DFT results

zinc monoxide, +1% uniaxial strain along [11-20], other dimensions held | PBE0@PBE | calculated band gap 3.3 eV [expt.: unstrained ZnO (P63mc): band gap 3.3 eV (298 K)]
monoclinic GaIn3Cu4O8 (P2/m), at 3 GPa | r²SCAN0 | calculated band gap 2.9 eV
InGaTe2, sheet | DFT-HSE06 | calculated band gap 1.9 eV
hexagonal Mo2NbCN2 (P-6m2), +1% biaxial strain in the (11-20) plane | DFT (LDA) | calculated band gap 0.0 eV
Ga3AlP4 (P3m1), -1% uniaxial strain along [0001] | HSE06@PBE | calculated band gap 2.2 eV
orthorhombic AlB3N3P (Imm2), at 3 GPa | HSE06@PBE | calculated band gap 1.7 eV
aluminium nitride | GW (G₀W₀@PBEsol) | calculated band gap 5.8 eV [expt.: band gap 6.1 eV (direct)]
rock-salt barium monosulfide (Fm-3m), +1% biaxial strain in the (001) plane | DFT-PBEsol | calculated band gap 2.0 eV [expt.: unstrained BaS (rock salt, Fm-3m): band gap 3.8 eV (indirect)]
cubic lanthanum aluminium oxide (Pm-3m), +2% biaxial strain in the (001) plane | revPBE+D3(BJ) | calculated band gap 3.0 eV [expt.: unstrained LaAlO3 (perovskite, R-3c): band gap 5.6 eV]
C40 chromium disilicide | DFT-HSE06 | calculated band gap 1.4 eV [expt.: band gap 0.36 eV (single crystal, indirect, optical)]
monoclinic Ni2PdRuGe4 (Pm) | DFT-PBEsol | calculated band gap 0.0 eV
rhombohedral AlInO3 (R3c), +0.5% biaxial strain in the (11-20) plane | DFT-PBEsol | calculated band gap 2.4 eV
rock-salt rubidium chloride (Fm-3m) | GW (G₀W₀@PBE) | calculated band gap 7.8 eV [expt.: band gap 8.5 eV]
orthorhombic Mo3WS8 (Imm2), -0.5% biaxial strain in the (010) plane | optB88-vdW | calculated band gap 1.0 eV
BiTe (F-43m) | DFT (LDA) | calculated band gap 0.0 eV
PbHgSSe (P63mc) | rev-vdW-DF2 | calculated band gap 0.6 eV
SiO2 (R32) | DFT (LDA) | calculated band gap 7.2 eV [expt.: SiO2 (phase not stated): band gap 9.0 eV (indirect)]
phenacite-type trigermanium tetranitride, -3.6% biaxial strain in the (0001) plane, other dimensions held | WC | calculated band gap 2.6 eV
GaSBr, free-standing 2D crystal, -0.5% biaxial strain in its plane | DFT-PBEsol | calculated band gap 1.4 eV
cubic SrTiO3 (Pm-3m) | DFT (LDA) | calculated band gap 1.7 eV [expt.: band gap 3.2 eV (cubic perovskite)]
monoclinic CuAu2Ni (C2/m), at 3 GPa | DFT-PBEsol | calculated band gap 0.0 eV
trigonal Al6Cu2AgCo (P3m1), +2.25% shear strain between [1-100] and [11-20] | WC | calculated band gap 0.0 eV
Al8AsP3Sb4 (R3m), +2% uniaxial strain along [11-20] | HSE06@PBE | calculated band gap 0.9 eV
HfZrO4 (P-4m2), +0.5% biaxial strain in the (110) plane | DFT-PBEsol | calculated band gap 4.3 eV
Hf3ZrO8 (Amm2), +0.8% biaxial strain in the (001) plane | DFT-r2SCAN | calculated band gap 4.8 eV
hcp copper, -2.4% biaxial strain in the (11-20) plane | DFT-PBE | calculated band gap 0.0 eV [expt.: unstrained Cu (phase not stated): band gap 0 eV (a metal, no gap)]
monoclinic Ru2Sr3S7 (C2/m) | DFT-r2SCAN | calculated band gap 0.0 eV
HfVB2 (Pmn21) | DFT-PBE | calculated band gap 0.0 eV
orthorhombic Ni3PdSi4 (Pmc2_1) | DFT-PBEsol | calculated band gap 0.0 eV
rhombohedral AlYSc2O6 (R3) | PBE0 | calculated band gap 7.0 eV
monoclinic Sn5Ge3 (Cm), +1% uniaxial strain along [010] | DFT (LDA) | calculated band gap 0.0 eV
In2GaAl3P6 (Cm), +2% uniaxial strain along [010], other dimensions held | HSE06@PBE | calculated band gap 2.2 eV